Calculations on AsI3 (R-3) with DFT-r2SCAN yield an energy of formation of -0.21 eV/atom. Experiment gives it a formation enthalpy of -13.7 kcal/mol (298 K).

Calculations on 3R-copper indium oxide with revPBE yield an energy of formation of -1.01 eV/atom.

Calculations on Mn₇SiO₁₂ (I4₁/acd, tetragonal) with DFT-HSE06 yield an energy of formation of -2.09 eV/atom. When it is measured, the formation enthalpy is -4260 kJ/mol (braunite, 298.15 K).

Calculations on lithium strontium hexafluoroaluminate (P3̄1c, trigonal) with optB86b-vdW yield an energy of formation of -3.73 eV/atom.

Calculations on iron trigallide (P4₂/mnm, tetragonal) (on the r2SCAN structure) with RPA yield an energy of formation of -0.24 eV/atom. In experiments on it, the formation enthalpy is -99.2 kJ/mol (powder, 298 K, direct synthesis calorimetry).

With DFT (LDA), we obtain for dithallium oxide (R3̄m, rhombohedral) an energy of formation of -0.67 eV/atom. Experiment gives it a formation enthalpy of -175.31 kJ/mol, or -0.60566 eV/atom.

With DFT-HSE06, we obtain for Bi2WO6 (Pca21) an energy of formation of -1.65 eV/atom. When it is measured, the formation enthalpy is -1441 kJ/mol (oxide-melt solution calorimetry).

With vdW-DF-cx, we obtain for PtHg (P4/mmm, tetragonal) an energy of formation of -0.02 eV/atom.

With DFT-PBE, we obtain for fayalite (iron(II) orthosilicate) an energy of formation of -1.64 eV/atom. As measured, it has a formation enthalpy of -1480 kJ/mol, or -2.191 eV/atom (orthorhombic).

With PBE+D3, we obtain for Nb₂AlC MAX phase an energy of formation of -0.54 eV/atom.

With r2SCAN0, we obtain for iron(II) pyroborate (P1̄, triclinic) an energy of formation of -2.32 eV/atom.

Calculations on tungsten(VI) chloride (R3̄, rhombohedral) with rev-vdW-DF2 yield an energy of formation of -1.04 eV/atom. Measurements on WCl6 (R-3) find a formation enthalpy of -593.7 kJ/mol (298.15 K).

With r2SCAN+rVV10, we obtain for lacunar spinel GaV₄Se₈ (F4̄3m, cubic) an energy of formation of -0.93 eV/atom.

With DFT-r2SCAN, we obtain for β-triniobium octabromide an energy of formation of -1.13 eV/atom.

With BEEF-vdW, we obtain for L12 TiRh₃ an energy of formation of -0.62 eV/atom.

Calculations on rock-salt titanium(IV) carbide (Fm3̄m, cubic) with revPBE+D3 yield an energy of formation of -0.93 eV/atom. Experiment gives it a formation enthalpy of -184.1 kJ/mol, or -0.954 eV/atom (298.15 K, oxygen bomb calorimetry).

With SCAN, we obtain for chalcopyrite cadmium germanium diarsenide an energy of formation of -0.12 eV/atom. Experiment gives CdGeAs2 (I-42d) a formation enthalpy of -64.8 kJ/mol.

With DFT-PBEsol, we obtain for indium monophosphide an energy of formation of -0.21 eV/atom. As measured, it has a formation enthalpy of -88.7 kJ/mol (298 K).

Calculations on α-uranium disilicide with MACE-MPA-0 (a learned potential that was trained on PBE), at its own relaxed structure and not DFT's yield an energy of formation of -0.31 eV/atom. As measured, USi2 (I41/amd) has a formation enthalpy of -131 kJ/mol (direct-reaction calorimetry).

Calculations on alpha-tungsten monocarbide with DFT-PBE yield an energy of formation of -0.14 eV/atom. In experiments on WC (P-6m2), the formation enthalpy is -41 kJ/mol (hexagonal).

With r2SCAN+D4, we obtain for C14 HfAl₂ (P6₃/mmc, hexagonal) an energy of formation of -0.51 eV/atom.

Calculations on calcite-type iron(III) borate (R3̄c, rhombohedral) with DFT-PBEsol yield an energy of formation of -1.82 eV/atom.

With PET-MAD (a learned potential that was trained on r2SCAN), at its own relaxed structure and not DFT's, we obtain for α-niobium(IV) oxide an energy of formation of -2.79 eV/atom. When it is measured, the formation enthalpy is -795 kJ/mol (298 K).

With r2SCAN+D3, we obtain for wolframite indium orthotantalate (P2/c, monoclinic) an energy of formation of -2.65 eV/atom.

Calculations on Th2S3 (Pnma) with revTPSS yield an energy of formation of -2.04 eV/atom. In experiments on it, the formation enthalpy is -259 kcal/mol (298 K).

Calculations on LBO (LBO) with optB88-vdW yield an energy of formation of -2.61 eV/atom. When it is measured, the formation enthalpy is -2335.9 kJ/mol (orthorhombic, 298 K).

Calculations on defect chalcopyrite mercury gallium sulfide with HSE06, corrected for spin-orbit coupling yield an energy of formation of -0.67 eV/atom.

With rev-vdW-DF2, we obtain for orthorhombic lanthanum iron oxide (Pnma, orthorhombic) an energy of formation of -2.59 eV/atom. In the lab, it shows a formation enthalpy of -1351 kJ/mol (compiled experimental thermochemistry).

Calculations on CeCu₂Si₂ (I4/mmm, tetragonal) with r2SCAN+rVV10 yield an energy of formation of -0.61 eV/atom.

Calculations on full-Heusler Co₂MnSi with PBE+D3 yield an energy of formation of -0.50 eV/atom. Experiment gives it a formation enthalpy of -169.6 kJ/mol, or -0.4394 eV/atom (powder, 298 K, high-temperature direct synthesis calorimetry).

Calculations on Y₂Mo₄O₁₅ (P2₁/c, monoclinic) with vdW-DF2 yield an energy of formation of -2.79 eV/atom.

With optB86b-vdW, we obtain for gadolinium hexaboride (Pm3̄m, cubic) an energy of formation of -0.47 eV/atom.